## AlCaSiN3 (space group Cc)
an estimate of Ce³⁺'s light (r2SCAN+U ΔSCF and a learned potential's force constants, scaled to measurement) results
estimated energy of Ce³⁺'s 5d-4f emission: 2.31 eV

## HfBa2O4 (space group I4/mmm)
an estimate of Ce³⁺'s light (r2SCAN+U ΔSCF and a learned potential's force constants, scaled to measurement) results
estimated energy of Ce³⁺'s 5d-4f emission: 3.17 eV

## Al17Lu4Gd8Si3O45N3 (space group P1)
an estimate of Ce³⁺'s light (r2SCAN+U ΔSCF and a learned potential's force constants, scaled to measurement) results
estimated energy of Ce³⁺'s 5d-4f emission: 1.95 eV

## ThGd2SrRb4O8 (space group C2/m)
an estimate of Ce³⁺'s light (r2SCAN+U ΔSCF and a learned potential's force constants, scaled to measurement) results
estimated energy of Ce³⁺'s 5d-4f emission: 2.02 eV

## LaP3N6 (space group Pa-3)
an estimate of Ce³⁺'s light (r2SCAN+U ΔSCF and a learned potential's force constants, scaled to measurement) results
estimated energy of Ce³⁺'s 5d-4f emission: 3.78 eV

## Ba2P2S6 (space group P21/c)
an estimate of Ce³⁺'s light (r2SCAN+U ΔSCF and a learned potential's force constants, scaled to measurement) results
estimated energy of Ce³⁺'s 5d-4f emission: 3.20 eV

## LiSrCaZnPN4 (space group P21)
an estimate of Ce³⁺'s light (r2SCAN+U ΔSCF and a learned potential's force constants, scaled to measurement) results
remark: in a strongly distorted host
estimated energy of Ce³⁺'s 5d-4f emission: 1.27 eV

## x-Ca2SiO4
an estimate of Ce³⁺'s light (PBEsol ΔSCF and a learned potential's force constants, scaled to measurement) results
estimated energy of Ce³⁺'s 5d-4f emission: 3.39 eV

## BeMgLaPN4 (space group P1), site: La2
an estimate of Ce³⁺'s light (PBEsol ΔSCF and a learned potential's force constants, scaled to measurement) results
estimated energy of Ce³⁺'s 5d-4f emission: 1.83 eV

## LuGdO3 (space group R-3)
an estimate of Ce³⁺'s light (PBEsol ΔSCF and a learned potential's force constants, scaled to measurement) results
estimated energy of Ce³⁺'s 5d-4f emission: 2.73 eV

## NaBa2SrCaB3N6 (space group C2/m), site: Sr
an estimate of Ce³⁺'s light (PBEsol ΔSCF and a learned potential's force constants, scaled to measurement) results
estimated energy of Ce³⁺'s 5d-4f emission: 2.38 eV

## Li2SrSiO4 (space group P3121)
an estimate of Ce³⁺'s light (PBEsol ΔSCF and a learned potential's force constants, scaled to measurement) results
estimated energy of Ce³⁺'s 5d-4f emission: 3.02 eV

## cubic Gd2O3
an estimate of Ce³⁺'s light (r2SCAN+U ΔSCF and a learned potential's force constants, scaled to measurement) results
estimated energy of Ce³⁺'s 5d-4f emission: 1.89 eV

## NaGdI4 (space group P2/m)
an estimate of Ce³⁺'s light (PBEsol ΔSCF and a learned potential's force constants, scaled to measurement) results
estimated energy of Ce³⁺'s 5d-4f emission: 2.87 eV

## La12OCl34 (space group Pm), site: La5
an estimate of Ce³⁺'s light (PBEsol ΔSCF and a learned potential's force constants, scaled to measurement) results
estimated energy of Ce³⁺'s 5d-4f emission: 3.38 eV

## Ca3Li4Si2N6 (space group C2/c)
an estimate of Ce³⁺'s light (r2SCAN+U ΔSCF and a learned potential's force constants, scaled to measurement) results
estimated energy of Ce³⁺'s 5d-4f emission: 1.34 eV

## CaLaAlSiN4 (space group P21)
an estimate of Ce³⁺'s light (PBEsol ΔSCF and a learned potential's force constants, scaled to measurement) results
estimated energy of Ce³⁺'s 5d-4f emission: 2.83 eV

## YLuCaO4 (space group Pnma)
an estimate of Ce³⁺'s light (r2SCAN+U ΔSCF and a learned potential's force constants, scaled to measurement) results
estimated energy of Ce³⁺'s 5d-4f emission: 2.03 eV

## Ca2Sr3Ba3Na2B6N12 (space group R-3m)
an estimate of Ce³⁺'s light (PBEsol ΔSCF and a learned potential's force constants, scaled to measurement) results
estimated energy of Ce³⁺'s 5d-4f emission: 1.92 eV

## Mg5Ba5Li4K6H30 (space group R-3m)
an estimate of Ce³⁺'s light (r2SCAN+U ΔSCF and a learned potential's force constants, scaled to measurement) results
estimated energy of Ce³⁺'s 5d-4f emission: 1.71 eV

## LaOBr (space group P4/nmm)
an estimate of Ce³⁺'s light (r2SCAN+U ΔSCF and a learned potential's force constants, scaled to measurement) results
estimated energy of Ce³⁺'s 5d-4f emission: 2.99 eV

## NaLiGd2Si4N8 (space group Pca21)
an estimate of Ce³⁺'s light (r2SCAN+U ΔSCF and a learned potential's force constants, scaled to measurement) results
estimated energy of Ce³⁺'s 5d-4f emission: 2.09 eV

## Al3LaCaS7 (space group P21)
an estimate of Ce³⁺'s light (PBEsol ΔSCF and a learned potential's force constants, scaled to measurement) results
estimated energy of Ce³⁺'s 5d-4f emission: 2.93 eV

## Ca3Ba2Cs2H8S2 (space group I4/mmm)
an estimate of Ce³⁺'s light (PBEsol ΔSCF and a learned potential's force constants, scaled to measurement) results
estimated energy of Ce³⁺'s 5d-4f emission: 1.43 eV

## Gd2Si2O7 (space group P-1)
an estimate of Ce³⁺'s light (r2SCAN+U ΔSCF and a learned potential's force constants, scaled to measurement) results
estimated energy of Ce³⁺'s 5d-4f emission: 3.27 eV

## Lu2Ca2LiNaSi2O8F4 (space group Fdd2)
an estimate of Ce³⁺'s light (PBEsol ΔSCF and a learned potential's force constants, scaled to measurement) results
estimated energy of Ce³⁺'s 5d-4f emission: 2.70 eV

## LuBa2H3O2 (space group Cccm)
an estimate of Ce³⁺'s light (r2SCAN+U ΔSCF and a learned potential's force constants, scaled to measurement) results
estimated energy of Ce³⁺'s 5d-4f emission: 1.76 eV

## Y3Rb2BO4N2 (space group R-3m)
an estimate of Ce³⁺'s light (PBEsol ΔSCF and a learned potential's force constants, scaled to measurement) results
estimated energy of Ce³⁺'s 5d-4f emission: 2.07 eV

## LuBaHO2 (space group P3221)
an estimate of Ce³⁺'s light (r2SCAN+U ΔSCF and a learned potential's force constants, scaled to measurement) results
estimated energy of Ce³⁺'s 5d-4f emission: 1.71 eV

## YLaI2Cl4 (space group R32)
an estimate of Ce³⁺'s light (r2SCAN+U ΔSCF and a learned potential's force constants, scaled to measurement) results
estimated energy of Ce³⁺'s 5d-4f emission: 3.08 eV

## CaBa3KB3N6 (space group R-3m)
an estimate of Ce³⁺'s light (PBEsol ΔSCF and a learned potential's force constants, scaled to measurement) results
estimated energy of Ce³⁺'s 5d-4f emission: 2.18 eV

## Ca2SiS4 (space group Pnma)
an estimate of Ce³⁺'s light (r2SCAN+U ΔSCF and a learned potential's force constants, scaled to measurement) results
estimated energy of Ce³⁺'s 5d-4f emission: 2.33 eV